First-principles data

* rhombohedral YInTeSe [#160]: HSE06+D3 volume 29.4 Å³ per atom
* tetragonal ScGaTeO6 [#102]: DFT-r2SCAN volume 11.1 Å³ per atom
* monoclinic Zr3TiO8 [#14]: r2SCAN+rVV10 volume 11.4 Å³ per atom
* monoclinic BaCaN4 [#12]: DFT-r2SCAN volume 15.6 Å³ per atom
* orthorhombic KVO3 [#28]: DFT-r2SCAN volume 16.4 Å³ per atom [experiment: KVO3 (Pbcm): volume 15.87 Å³/atom (diffraction)]
* α-Y2Si2O7: DFT-r2SCAN volume 11.9 Å³ per atom [experiment: volume 11.89 Å³/atom (diffraction)]
* cubic Ba6ZrO8 [#225]: r2SCAN+rVV10 volume 20.6 Å³ per atom
* TiSnGe2Se6 [R3]: optB88-vdW volume 25.9 Å³ per atom
* tetragonal HfTiO4 [#141]: DFT-r2SCAN volume 12.1 Å³ per atom
* tetragonal IrZn2 [#139]: DFT-r2SCAN volume 13.6 Å³ per atom
* tetragonal W2ReTc [#131]: DFT-r2SCAN volume 15.4 Å³ per atom
* Ga2TeSe [P63mc]: r2SCAN+D4 volume 27.5 Å³ per atom